DFT results

compound & space group & case & method & remark & result & experiment \\
\hline
chalcopyrite CdSiAs2 & I-42d & - & r²SCAN & - & volume 23.9 Å^3/atom & - \\
hexagonal La2O2S & P-3m1, no. 164 & - & rev-vdW-DF2 & - & volume 19.6 Å^3/atom & volume = 19.70 Å³/atom (diffraction) \\
InF3 & R-3c, no. 167 & using the r²SCAN-relaxed structure & QSGW & - & calculated energy band gap 10.69 eV & band gap = 8.2 eV \\
AlSb & F-43m, no. 216 & - & r2SCAN-L & - & formation energy from the elements -0.27 eV atom⁻¹ & formation enthalpy = -50.2 kJ/mol (zincblende, 300 K) \\
V2MnO4 & Fd-3m, no. 227 & - & AM05 & - & C33 214 GPa; C44 50.9 GPa; C66 50.9 GPa & - \\
Na2MgC2O6 & R-3, no. 148 & - & revPBE+D3 & - & volume 10.6 Å^3/atom & volume = 10.52 Å³/atom (diffraction) \\
rock-salt YbTe & - & - & HSEsol & without LO-TO splitting & maximum zone-center phonon frequency (no LO-TO splitting) 110 cm⁻¹ & zone-centre TO phonon = 98 cm⁻¹ (IR) \\
L12 AlZr3 & - & - & r2SCAN+rVV10 & - & magnetic moment per atom 0.00 μB/atom & - \\
MnB4 & P21/c, no. 14 & - & AM05 & - & local spin moment on Mn 0.00 Bohr magnetons & - \\
smithsonite (ZnCO3) & R-3c & - & PBEsol, at 300 K with vibrations, on the crystal relaxed again in that & - & volume 9.5 Å^3/atom & volume = 9.39 Å³/atom (diffraction) \\
BiBa6B3S12 & P21/c, no. 14 & - & AM05 & - & volume 25.2 Å^3/atom & volume = 25.68 Å³/atom (293 K, diffraction) \\
beta-Ge3N4 & P63/m, no. 176 & - & r2SCANh & - & formation energy from the elements -0.18 eV atom⁻¹ & Ge3N4 (phase not stated): formation enthalpy = -65.3 kJ/mol (298 K) \\
Fe2YbO4 & R-3m, no. 166 & - & r²SCAN & - & calculated energy band gap 0.00 eV & Fe2YbO4 (R-3m): optical gap = 0.1 eV (approximate, linear extrapolation of absorption edge, epitaxial film on YSZ, optical absorption) \\
Fe2As & P4/nmm, no. 129 & - & r²SCAN & - & speed of sound for longitudinal waves 4.53 km s⁻¹; S-wave velocity VS 2.13 km s⁻¹; θ_Debye 294 K & Debye temperature = 296 K (polycrystal, calorimetric, low-temperature specific heat) \\
SnNiCu2 & Fm-3m, no. 225 & - & r2SCAN0 & - & volume 13.4 Å^3/atom & volume = 13.26 Å³/atom (diffraction) \\
Bi4Si3O12 & I-43d & - & r2SCAN0 & - & lattice parameter a 10.271 Å & a = 10.294 Å (eulytite) \\